Calculated properties

Crystal & Space group & Case & experiment & Functional & Remark & Result \\
\hline
rhombohedral TlGaF$_6$ & R-3, No. 148 & +3% biaxial strain parallel to (0001), zero out-of-plane strain & - & QSGW & - & theoretical band gap 8.18 eV \\
rhombohedral SrTiH$_4$ & R-3m, No. 166 & at 4 GPa & - & r²SCAN & - & lattice constant a 3.446 Å; lattice constant c 17.77 Å; density 3.803 g/cm³; mean distance to the nearest neighbour 1.980 Å; shortest distance from H to its first shell of neighbours 1.839 Å; longest distance from H to its first shell of neighbours 2.517 Å \\
W2Co3Ni3 & R32 & - & - & SCAN & - & density of states within about 0.2 eV of the Fermi level 0.631 states/eV per atom \\
tetragonal ZrAg$_6$Al & P4/mmm, No. 123 & - & - & r²SCAN & - & density of states within about 0.2 eV of the Fermi level 0.340 states/eV per atom; elastic constant C11 176.7 GPa; elastic constant C12 35.90 GPa; elastic constant C13 95.15 GPa; elastic constant C33 158.7 GPa; elastic constant C44 43.96 GPa \\
BaSrSn2H12 & R-3m & - & - & SevenNet-0 (machine-learned potential) & - & shear modulus (Hill average) 12.67 GPa; Young's modulus (Hill average) 33.65 GPa; elastic constant C11 58.18 GPa; elastic constant C12 27.24 GPa; elastic constant C13 12.04 GPa; elastic constant C33 75.42 GPa \\
Ti2VSSe5 & P3m1 & +1.5% shear strain between [11-20] and [1-100] & - & rev-vdW-DF2 & - & density of states within about 0.2 eV of the Fermi level 0.411 states/eV per atom; spin polarisation near the Fermi level 27.21 %; largest spin moment on one atom 1.081 μB; energy relative to the unstrained cell 0.563 meV/atom; shear stress 0.612 GPa \\
monoclinic InBiSe$_2$ & Cm, No. 8 & - & - & HISS+SOC & doubtful: it includes the strain energy of another functional's geometry & energy relative to the R3m order with 40% unlike pairs -28.45 meV/atom \\
rhombohedral ordered Zr$_{0.25}$Ti$_{0.75}$Se$_2$ & R-3m, No. 166 & - & - & LDA & doubtful: it includes the strain energy of another functional's geometry & formation energy -1.16 eV/atom \\
tetragonal Hf$_3$Ge$_2$ & P4/mbm, No. 127 & -2.4% biaxial strain parallel to (001) & unstrained Hf3Ge2 (P4/mbm): band gap 0 eV (metallic, no gap) & HSE & - & theoretical band gap 0.00 eV \\
TiMo3Se6Te2 & Imm2 & +0.75% biaxial strain in the (010) plane & - & r2SCAN+D3(BJ) & - & volume 22.2 Å³/atom \\
trigonal ordered TiW$_{0.5}$Mo$_{0.5}$Co$_4$ & P3m1, No. 156 & at 6 GPa & - & PBEsol+DMFT & - & largest lasting moment of a d shell in the paramagnet 0.302 μB; largest instantaneous moment of a d shell 1.775 μB; mass enhancement of the quasiparticles 1.404 \\
monoclinic TiRh$_2$Al$_5$ & Cm, No. 8 & - & - & SevenNet-l3i5 (machine-learned potential) & - & formation energy -0.61 eV/atom \\
TaMnCu6 & P4/mmm & - & - & PBEsol+DMFT & - & largest lasting moment of a d shell in the paramagnet 3.386 μB; largest instantaneous moment of a d shell 3.541 μB \\
tetragonal InScSe$_2$ & P4/mmm, No. 123 & - & - & GGA-PBEsol & - & elastic constant C13 30.79 GPa; elastic constant C33 134.4 GPa; elastic constant C44 9.61 GPa; Poisson's ratio (Hill average) 0.349; longitudinal speed of sound in a polycrystal 4.002 km/s; transverse speed of sound in a polycrystal 1.929 km/s \\
rhombohedral W$_5$Al$_2$C$_3$ & R-3m, No. 166 & -3% biaxial strain parallel to (11-20) & - & r²SCAN & - & volume 12.4 Å³/atom \\
tetragonal Sc$_2$GeO$_2$ & I4/mmm, No. 139 & - & - & r²SCAN & - & formation energy -2.58 eV/atom \\
orthorhombic MgCrFe$_2$B$_4$ & Pmmm, No. 47 & - & - & SevenNet-0 (machine-learned potential) & - & shear modulus (Hill average) 105.3 GPa; Young's modulus (Hill average) 285.3 GPa; Poisson's ratio (Hill average) 0.355; longitudinal speed of sound in a polycrystal 9.279 km/s; transverse speed of sound in a polycrystal 4.396 km/s; elastic Debye temperature 712.9 K \\
TaNb6Co6 & R-3m & +1.5% biaxial strain in the (10-10) plane & - & GGA-PBEsol & - & density of states within about 0.4 eV of the Fermi level 1.114 states/eV per atom; energy relative to the unstrained cell 7.977 meV/atom; mean in-plane stress, positive in tension 6.254 GPa \\
C6H18Cr2N12 & R-3 & +1.6% uniaxial strain along [1-100] & - & HSE & doubtful & hole mass (harmonic mean over directions) 6.432 m_e \\
rhombohedral In$_2$STe$_2$ & R-3m, No. 166 & - & - & r2SCAN+rVV10 & - & formation energy -0.43 eV/atom \\
MnFe2Pt2Ni5 & P4mm & -3.6% uniaxial strain along [001] & - & GGA-PBEsol & - & net magnetic moment 1.22 μB/atom \\
orthorhombic ordered InTe$_{0.5}$Se$_{0.5}$ & Fmmm, No. 69 & -0.75% biaxial strain parallel to (010) & - & MACE-MPA-0 (machine-learned potential) & - & volume 31.7 Å³/atom \\
Lu2TaNbN4O2 & Pm & - & - & HSE & doubtful & hole mass (harmonic mean over directions) 1.314 m_e \\
monoclinic CrTi$_2$HfC$_2$N$_2$ & Cm, No. 8 & ordered, space group Cm, 58% unlike pairs & - & PBEsol+DMFT & - & theoretical band gap 0.00 eV \\